* Ba₃As₂ (tribarium diarsenide) in No. 164: hybrid DFT (HSE06) computed energy band gap 0.85 eV
* Al₅N₂As₂Sb in No. 160, constrained to the Ga₅N₂As₂Sb lattice: HLE17 computed energy band gap 0.00 eV
* SnSi₇ in No. 35: hybrid DFT (HSE06) computed energy band gap 0.64 eV
* HfPdGeSi in No. 31, constrained to the TiPdGeSi lattice: DFT (r2SCAN) computed energy band gap 0.00 eV
* YInS₂ in No. 166, constrained to the ScInS₂ lattice: hybrid DFT (HSE06) computed energy band gap 1.24 eV
* GaPOSe₂S in No. 1: DFT (LDA) computed energy band gap 1.88 eV
* In4AlSb3As2 in Imm2: hybrid DFT (HSE06) computed energy band gap 0.46 eV
* CsF2 in I4/mmm: hybrid DFT (HSE06) computed energy band gap 0.00 eV
* Li₂Tl₂STe₃ in No. 5: hybrid DFT (HSE06) computed energy band gap 1.34 eV
* Pd₄Sn in No. 10: PBEsol+DMFT computed energy band gap 0.00 eV
* periclase (magnesium monoxide), uniaxial strain ∥ [110]: +1.6%, transverse dimensions constant: hybrid DFT (HSE06) computed energy band gap 6.30 eV; vs measured: unstrained MgO (rock salt, Fm-3m): band gap = 7.83 eV
* L12 Pt3In in Pm-3m, +0.8% biaxial strain in the (111) plane: hybrid DFT (HSE06) computed energy band gap 0.00 eV; vs measured: unstrained Pt3In (Cu3Au type, Pm-3m): band gap = 0 eV (a metal, no gap)
* Ti₃PtZn₂ in No. 164: SOGGA11 computed energy band gap 0.00 eV
* 2H-SiC in P63mc, -0.8% uniaxial strain along [1-100]: rMGGAC computed energy band gap 2.87 eV; vs measured: unstrained SiC (2H, P63mc): band gap = 3.2 eV
* LuScIn4S8 in C2/m, -3% biaxial strain in the (010) plane: hybrid DFT (HSE06) computed energy band gap 0.00 eV
* Cu2HgBr2ClI in P1: DFT (r2SCAN) computed energy band gap 0.52 eV
* LuTaO₄ (lutetium orthotantalate) in No. 63: DFT (r2SCAN) computed energy band gap 5.02 eV
* Ba4Sb2O in I4mm: LC-ωPBE computed energy band gap 5.31 eV
* SbS₂ in No. 12, under biaxial strain of -0.5% in the (001) plane: SCAN+rVV10 computed energy band gap 0.90 eV
* CdBeZn₂S₄ in No. 156, sheared by +6.75% between the [11̄00] and [0001] axes: r²SCAN+D3(BJ) computed energy band gap 2.31 eV
* CuAl₆Si₂ in No. 189: MS-B86bl computed energy band gap 0.00 eV
* BaSrMgMoO₆ in No. 216: AM05 computed energy band gap 2.11 eV
* La₆Te₄SO in No. 12: DFT (r2SCAN) computed energy band gap 0.00 eV
* Cs2MoO2S2 in C2/c, -3.6% biaxial strain in the (001) plane, other dimensions held: hybrid DFT (HSE06) computed energy band gap 3.15 eV